Simulation summary

formula, symmetry, system, theory, remark, result, lab value
Ag5Cu3, Pmm2, -, HSE06, doubtful: it includes the strain energy of another functional's geometry, heat of formation 0.1 eV/atom, -
Ag2Ga2STe3, C2, "As at the Te position (As_Te) (site 1 of 2), 1 out of 12", HSE06, doubtful: it includes the strain energy of another functional's geometry, substitutional energy 1.2 eV, -
Nb6MnAl, Pm-3, "Cr at the Mn position (Cr_Mn), 1 out of 4", SOGGA, -, N(E) within ~0.4 eV of EF 0.796 states/eV per atom, -
ErTiGe, P4/nmm, -, MACE-MPA-0 (machine-learned potential), -, volume per atom 20 Å³/atom, volume 20.22 Å³/atom (diffraction)
Co5Ni2Ga, Amm2, "neutral Co-on-Ni antisite (Co_Ni) (site 1 of 2), supercell of 32 atoms", WC, -, N(E) within ~0.4 eV of EF 1.073 states/eV per atom; electron spin polarization in an energy window around EF -58.34 %; net spin magnetization integrated over the cell 35.35 μ_B; maximum local spin moment 1.666 μ_B, -
Sr3Pt4Ge2, C2/m, "La at the Sr position (La_Sr) (12-fold site), 1 out of 9", PBEsol, -, substitutional energy -0.7 eV, -
WCoGe, P-62m, "(10-10) face, 20.7-Å-thick slab", r²SCAN, -, electron work function 4.4 eV, -
Mo5S7SeTe2, Cm, -, r²SCAN+D3(BJ), -, harmonic mean of the directional hole effective masses 0.943 m_e, -
Ti4Ru, P-1, -, PBEsol, -, N(E) within ~0.4 eV of EF 1.239 states/eV per atom, -
CoNi3, R-3m, "(10-10) face, 6.4-Å-thick slab", r²SCAN, -, N(E) within ~0.2 eV of EF 1.060 states/eV per atom; electron spin polarization in an energy window around EF -72.52 %; maximum local spin moment 2.087 μ_B, -
YScAgCu, P4mm, "(110) surface, 11.9 Å film", vdW-DF-cx, -, N(E) within ~0.2 eV of EF 0.793 states/eV per atom, -
W3Mo13, Amm2, "neutral Mo vacancy (site 2 of 7), 32-atom cell, Mo-rich", HSE06, doubtful: it includes the strain energy of another functional's geometry, E_f 3.8 eV, -
Ag2HgGeS3Se, Cm, "(010) face, 11.9-Å-thick slab", PBEsol, -, γ_surf 0.4 J/m2, -
IrCo7Ni2, C2/m, "(100) face, 6.2-Å-thick slab", PBEsol+SOC, -, net magnetic moment μ 1.4 Bohr magnetons per atom, -
LaPtRhGe2, P4/nmm, "(100) face, 4.3-Å-thick slab", MACE-MPA-0 (machine-learned potential), -, γ_surf 1.0 J/m2, -
Ti2Co, I4/mmm, "(001) surface, 9.5 Å film", HSE06, -, calculated VBM–CBM gap 0.0 eV, "bulk Ti2Co (Fd-3m): band gap 0 eV (a metal, no gap)"
Pd7Sn8, P2/m, -, r²SCAN, -, average distance d_avg from Sn to the 5 nearest atoms 2.774 Å, -
Y2Rh5P2, P4/mmm, "neutral H at an interstitial site (H_i), 36-atom simulation cell, with respect to the elemental phases", HSE06, doubtful: it includes the strain energy of another functional's geometry, E_f -0.1 eV, -
SrAuSn, P-6m2, -, HSE06, -, volume per atom 27 Å³/atom, SrAuSn (Pnma): volume 25.91 Å³/atom (diffraction)
damiaoite (PtIn2), -, "Al at the Pt position (Al_Pt), 1 out of 8", TM, doubtful: it includes the strain energy of another functional's geometry, substitutional energy 1.8 eV, -
TiV3, Cmcm, -, PBEsol, -, volume per atom 14 Å³/atom, -
Ga2GeTe, I-42d, "(110) surface, 16.8 Å film", r²SCAN+rVV10, -, E_vac − E_CBM 4.0 eV, -
Pb3Sn2Se2Te3, R3m, "(11-20) face, 4.4-Å-thick slab", PBEsol, -, ionization potential (IP) 4.7 eV, -
Ga5Al3As8, P-4m2, "Bi at the As position (Bi_As) (next to 1 Al and 3 Ga), 1 out of 32", r²SCAN+rVV10, doubtful: it includes the strain energy of another functional's geometry, substitutional energy 1.4 eV, -